Q: What does r2SCAN give for scandium aluminum carbide (Sc₃AlC) (#194) (on the lattice of Sc3AlO) (remark: doubtful)?
A: The e-ph resistivity at 300 K (I ∥ ab) is 57.48 μΩ cm, the phonon resistivity ρph parallel to c at T = 300 K is 49.48 μΩ cm, the total EPC strength λ is 0.143 and the electronic MFP λe (T = 300 K) is 9.432 nm.

Q: What does r2SCAN give for intermetallic AgCuAl₆ (#123)?
A: The e-ph resistivity at 300 K (I ∥ ab) is 6.376 μΩ cm, the phonon resistivity ρph parallel to c at T = 300 K is 5.653 μΩ cm, the total EPC strength λ is 0.499 and the electronic MFP λe (T = 300 K) is 11.55 nm.

Q: What does r2SCAN give for intermetallic TaZn₃ (#187)?
A: The e-ph resistivity at 300 K (I ∥ ab) is 20.90 μΩ cm, the phonon resistivity ρph parallel to c at T = 300 K is 55.28 μΩ cm, the total EPC strength λ is 0.928 and the electronic MFP λe (T = 300 K) is 5.296 nm.

Q: What does PBEsol give for hafnium carbide (Hf₂C) (#166)?
A: The e-ph resistivity at 300 K (I ∥ ab) is 20.76 μΩ cm, the phonon resistivity ρph parallel to c at T = 300 K is 32.30 μΩ cm, the total EPC strength λ is 0.350 and the electronic MFP λe (T = 300 K) is 6.455 nm.

Q: What does r2SCAN give for intermetallic TaTi₂Al₄ (#139)?
A: The e-ph resistivity at 300 K (I ∥ ab) is 64.15 μΩ cm, the phonon resistivity ρph parallel to c at T = 300 K is 23.84 μΩ cm, the total EPC strength λ is 0.356 and the electronic MFP λe (T = 300 K) is 4.882 nm.

Q: What does PBEsol give for tungsten molybdenum aluminum carbide (W₃MoAl₂C₂) (#156) (on the lattice of Nb3MoAl2C2)?
A: The e-ph resistivity at 300 K (I ∥ ab) is 34.36 μΩ cm, the total EPC strength λ is 1.015 and the electronic MFP λe (T = 300 K) is 2.601 nm.

Q: What does PBEsol give for B1 NZr (+1.2% uniaxial strain along [001])?
A: The e-ph resistivity at 300 K (I ∥ ab) is 11.18 μΩ cm, the phonon resistivity ρph parallel to c at T = 300 K is 12.90 μΩ cm, the total EPC strength λ is 0.706 and the electronic MFP λe (T = 300 K) is 5.833 nm.
Experiment gives unstrained NZr (Fm-3m) an electron–phonon coupling constant of 0.627 (by McMillan's formula from the critical temperature). Experiment gives unstrained NZr (cubic, Fm-3m) a resistivity of 20 μΩ cm (293 K). Experiment gives unstrained NZr (fcc, Fm-3m) a resistivity of 21 μΩ cm.

Q: What does r2SCAN give for intermetallic Pd₂AuAl (#123)?
A: The e-ph resistivity at 300 K (I ∥ ab) is 6.385 μΩ cm, the phonon resistivity ρph parallel to c at T = 300 K is 5.596 μΩ cm, the total EPC strength λ is 0.227 and the electronic MFP λe (T = 300 K) is 19.73 nm.

Q: What does PBEsol give for YTi3Al8 (R3m) (remark: doubtful)?
A: The e-ph resistivity at 300 K (I ∥ ab) is 44.12 μΩ cm, the phonon resistivity ρph parallel to c at T = 300 K is 49.42 μΩ cm, the total EPC strength λ is 0.160 and the electronic MFP λe (T = 300 K) is 7.272 nm.

Task: estimate the r2SCAN result for tungsten tantalum silicide (W₃TaSi₈) (#123).
Answer: e-ph resistivity at 300 K (I ∥ ab) 15.74 μΩ cm, phonon resistivity ρph parallel to c at T = 300 K 35.54 μΩ cm, total EPC strength λ 0.198 and electronic MFP λe (T = 300 K) 18.04 nm

Task: estimate the r2SCAN result for tantalum tungsten molybdenum nitride (TaWMo₂N₄) (#164) (at 6 GPa).
Answer: e-ph resistivity at 300 K (I ∥ ab) 11.50 μΩ cm, phonon resistivity ρph parallel to c at T = 300 K 60.60 μΩ cm, total EPC strength λ 0.684 and electronic MFP λe (T = 300 K) 5.790 nm

Q: What does r2SCAN give for intermetallic HfIn₂ (#123) (remark: doubtful: two programs disagree under PBEsol)?
A: The e-ph resistivity at 300 K (I ∥ ab) is 14.60 μΩ cm.

Q: What does r2SCAN give for Ru4Zn2AlGe (P4/mmm)?
A: The e-ph resistivity at 300 K (I ∥ ab) is 13.12 μΩ cm, the phonon resistivity ρph parallel to c at T = 300 K is 15.44 μΩ cm, the total EPC strength λ is 0.496 and the electronic MFP λe (T = 300 K) is 4.432 nm.

Task: estimate the r2SCAN result for intermetallic MoPd₅ (#189).
Answer: e-ph resistivity at 300 K (I ∥ ab) 48.06 μΩ cm, phonon resistivity ρph parallel to c at T = 300 K 44.32 μΩ cm, total EPC strength λ 0.390 and electronic MFP λe (T = 300 K) 3.203 nm

Q: What does r2SCAN give for intermetallic Mg₂In (#139)?
A: The e-ph resistivity at 300 K (I ∥ ab) is 4.966 μΩ cm, the phonon resistivity ρph parallel to c at T = 300 K is 5.909 μΩ cm, the total EPC strength λ is 0.392 and the electronic MFP λe (T = 300 K) is 17.72 nm.

Q: What does PBEsol give for niobium nickel boride (NbNiB) (#189) (remark: doubtful)?
A: The e-ph resistivity at 300 K (I ∥ ab) is 107.7 μΩ cm, the phonon resistivity ρph parallel to c at T = 300 K is 73.48 μΩ cm, the total EPC strength λ is 0.200 and the electronic MFP λe (T = 300 K) is 6.654 nm.